Calculated properties

At the r2SCAN+rVV10 level, RbAcMg2S4 (R-3m) shows a volume of 27.8 Å³ per atom.
At the r2SCAN+rVV10 level, CdMnIn4S8 (R3m) shows a volume of 22.5 Å³ per atom.
At the r²SCAN level, Ti5GeSb2 (I4/mcm) shows a computed band gap of 0.00 eV.
According to r2SCAN+U, Cs3FeO4 (Fmm2) has a formation energy of -1.46 eV per atom.
According to r²SCAN, Gd2Au2Cd (P4/mbm) has a volume of 24.0 Å³ per atom.
According to r2SCAN+rVV10, PbAl2GeO6 (R-3) has a bulk modulus of 64 GPa.
According to r2SCAN+U, Na2FeTeO6 (P1) (remark: the magnetic order is undecided) has a magnetic moment of 0.40 μB per atom.
According to BEEF-vdW, BaZnGe (P63/mmc) (compare: unasked) has a formation energy in BEEF-vdW of -0.527 eV per atom and a spread of the formation energy over BEEF-vdW's ensemble of 0.088 eV per atom.
At the r²SCAN level, HfNi2Pt (P4/mmm) shows a computed band gap of 0.00 eV.
At the PBE0 level, CuMn2Ti2O6(OH)4 (P21/c) shows a largest atomic moment of 3.27 μB, a magnetisation of 0.00 T and a lead of parallel spins over the best other order of -10 meV per magnetic atom.
According to r²SCAN, Gd3AuO6 (P-1) has a computed band gap of 2.23 eV.
At the DFT (HSE06) level, α-Fe2O3 (R-3c) shows a band gap of the HSE06 run from which G0W0 starts of 3.40 eV.
At the r2SCAN+U level, FeScO3 (Pnma) shows a formation energy of -2.80 eV per atom.
According to HSE06, MgS2O7 (C2) has a computed least direct gap of 8.01 eV, a density of 2.74 g/cm³ and an energy above competing phases of 33 meV/atom.
At the r²SCAN level, FeF4 (P21/c) shows a density of 3.51 g/cm³, an energy above competing phases of -60 meV/atom and a cohesive energy of 3.83 eV/atom.
According to GGA-PBE, RbAuO (Cmcm) has a density of 6.64 g/cm³, an energy above competing phases of 61 meV/atom and a cohesive energy of 3.10 eV/atom.
According to r²SCAN, Ca4PtAuN2 (Amm2) has a density of 6.26 g/cm³, an energy above competing phases of 109 meV/atom, a cohesive energy of 4.22 eV/atom and a states at Fermi level of 0.30 per eV per atom.
According to r²SCAN, CoCrTe (F-43m) has a largest atomic moment of 3.47 μB, a magnetisation of 0.67 T, a size of the spin polarisation at Fermi level of 100 % and a lead of parallel spins over the best other order of 71 meV per magnetic atom.
At the r²SCAN level, NbMnGe (P-62m) shows a magnetic moment of 0.00 μB per atom.
According to r2SCANh, K3Mg4Se4Br3 (Cmc21) has a computed least direct gap of 3.51 eV, a density of 2.96 g/cm³ and an energy above competing phases of 43 meV/atom.
According to r2SCAN+rVV10, TlCd4AsSe4 (Imm2) has a formation energy of -0.54 eV per atom.
At the r²SCAN level, MnIr2 (Pnma) shows a volume of 13.8 Å³ per atom.
According to r2SCAN+rVV10, Sb2Se2S (R-3m) has a computed band gap of 0.11 eV. Experiment gives Sb2Se2S (alloy, Pnma) a band gap of 1.25 eV (nanostructure, optical absorption).
At the r2SCAN+rVV10 level, Lu2Cd3S6 (C2/m) shows a magnetic moment of 0.00 μB per atom.
At the r²SCAN level, LaFe4Al8 (I4/mmm) shows a largest atomic moment of 2.22 μB, a magnetisation of 0.00 T, a size of the spin polarisation at Fermi level of 0.0 % and a lead of parallel spins over the best other order of -6 meV per magnetic atom.
According to r²SCAN, RbB2O3F (P321) has a formation energy of -2.69 eV per atom.
At the r²SCAN level, SmAg3(PO4)3 (Fm-3c) shows a formation energy of -1.92 eV per atom.
At the r2SCAN+U level, Rb3Co4O8 (C2) shows a largest atomic moment of 2.91 μB, a magnetisation of 0.05 T and a lead of parallel spins over the best other order of -357.1 meV per magnetic atom.
According to PBEsol+DMFT at 600 K with a fixed double counting, paramagnetic, VN2H2 (P-3m1) (double counting: fixed, kelvin: 600) has a paramagnet's gap by DMFT of 0.0 eV, a mass enhancement by DMFT of 2.1, an electronic heat capacity coefficient γ by DMFT, per formula unit of 16.9 mJ/(mol K²), a paramagnet's largest lasting local moment along one axis by DMFT of 0.6 μB and a largest instantaneous local moment along one axis by DMFT of 1.70 μB.
At the r2SCAN+rVV10 level, Tl2CuPdCl6 (P21/m) shows a density of 5.11 g/cm³, an energy above competing phases of 30 meV/atom and a cohesive energy of 3.05 eV/atom.
According to r²SCAN, NaRhH6 (Amm2) has a magnetic moment of 0.00 μB per atom.
At the r²SCAN level, LiInSn5 (I-4m2) shows a formation energy of -0.10 eV per atom.